DFT results

Task: estimate the hybrid DFT (HSE06) result for K6CdTe4 in P6_3mc, #186.
Answer: calculated E_g (direct) 2.38 eV, calculated electronic band gap E_g with SOC included 2.20 eV and calculated SOC-corrected minimum direct gap 2.20 eV
As measured, it has a band gap of 2.51 eV (powder, optical).

Q: What does hybrid DFT (HSE06) give for CoMnP4O12 in C2/c?
A: The calculated E_g (direct) is 4.82 eV.